Formula & Space group & Functional & Remark & Result & experiment \\
\hline
Mn2MoP12 & C2/c & r²SCAN & - & bulk modulus B0 149 GPa & - \\
CdKRb2Cl5 & Immm & r2SCAN+rVV10 & - & NN Cd–Cl separation 2.52 angstrom; NN Rb–Cl separation 3.18 angstrom; NN K–Cl separation 3.63 angstrom & - \\
CuCrSnSe4 & Imma & r²SCAN & - & ⟨V_Bader⟩(Cu) 15.8 Å^3; ⟨V_Bader⟩(Cr) 10.9 Å^3; ⟨V_Bader⟩(Sn) 16.7 Å^3; ⟨V_Bader⟩(Se) 27.8 Å^3 & - \\
CrDyO4 & I4_122 & r2SCAN+U & 4f levels left out; 4f moments left out & pressure coefficient of the band gap dE_g/dP 1.9 meV/GPa; computed ∂Eg/∂(ln V) -0.27 eV; computed derivative of the smallest direct gap with respect to ln V 0.19 eV; d(log moment)/d(log volume) 0.38; bulk modulus (K) 141 GPa & - \\
AgHgAsS3 & Cc & HSE06 & - & computed energy band gap 2.1 eV & optical gap = 1.9 eV (at an unstated temperature) \\
In2Rh3Zr2 & R-3m & r²SCAN & - & interband ε2 at 0.5 eV 40; interband ε2 at 0.75 eV 36; interband ε2 at 1 eV 30; interband ε2 at 1.25 eV 23; interband ε2 at 1.5 eV 17; interband ε2 at 2 eV 19 & - \\
Zn4CsSbO7 & P6_3mc & r²SCAN & - & main component Vzz of the EFG tensor at Cs -0.107 ×10²¹ V/m²; asymmetry parameter of the electric field gradient at Cs 0.00; magnitude of e²qQ/h at the Cs site 0.0089 MHz; highest Cs NQR frequency 0.0019 MHz; main component Vzz of the EFG tensor at Sb 0.58 ×10²¹ V/m²; asymmetry parameter of the electric field gradient at Sb 0.00 & - \\
RuNbP & Pnma & r²SCAN & - & magnitude of e²qQ/h at the Ru site 20.4 MHz; highest Ru NQR frequency 5.95 MHz; main component Vzz of the EFG tensor at P -0.89 ×10²¹ V/m²; asymmetry parameter of the electric field gradient at P 0.99 & - \\
Ni4MgLa2Si3 & P-4m2 & r²SCAN & metallic, and in good metals electrons carry most of the heat & bulk/shear modulus ratio 2.56; vl 5.32 km/s; shear sound velocity 2.70 km/s; mean acoustic wave velocity 3.02 km/s; Debye temperature TD 352 K; minimum lattice thermal conductivity 0.91 W/mK & - \\
Rh7Lu4Ge6 & Im-3m & r²SCAN & - & orbital-resolved DOS at EF for Lu 5d (eV⁻¹ per Lu atom) 0.47; orbital-resolved DOS at EF for Lu 4f (eV⁻¹ per Lu atom) 0.002; orbital-resolved DOS at EF for Rh 4d (eV⁻¹ per Rh atom) 0.43; orbital-resolved DOS at EF for Ge 4s (eV⁻¹ per Ge atom) 0.028; orbital-resolved DOS at EF for Ge 4p (eV⁻¹ per Ge atom) 0.27 & - \\
Zn8Pd4Ba & I4/mmm & r²SCAN & - & main component Vzz of the EFG tensor at Ba 5.98 ×10²¹ V/m²; asymmetry parameter of the electric field gradient at Ba 0.00; magnitude of e²qQ/h at the Ba site 34.1 MHz; highest Ba NQR frequency 17.1 MHz; main component Vzz of the EFG tensor at Pd -8.72 ×10²¹ V/m²; asymmetry parameter of the electric field gradient at Pd 0.69 & - \\
C26H32N4NiO4P2S4 & P-1 & r2SCAN+rVV10 & - & E above hull 200 meV per atom; cohesive energy Ec 4.72 eV atom⁻¹; density ρ 1.56 g cm⁻³ & - \\